rhombohedral Sn2Pb3S3Se2 (space group R3m, #160), at 1 GPa by DFT-LDA → mean atomic volume 25 Å³/atom
HP1-silicon(IV) sulfide (space group P21/c, #14), uniaxially strained by +0.8% along [010] by r²SCAN+D3(BJ) → mean atomic volume 23 Å³/atom [experimental value: unstrained SiS2 (I-42d): volume = 21.34 Å³/atom (diffraction)]
monoclinic Al2Ga2Te5S (space group Cm, #8) by DFT-LDA (remark: doubtful: this method may have relaxed the cell to another structure than the given one) → mean atomic volume 27 Å³/atom
Al4SnSiTe2 (space group I-4) by r²SCAN-L → mean atomic volume 28 Å³/atom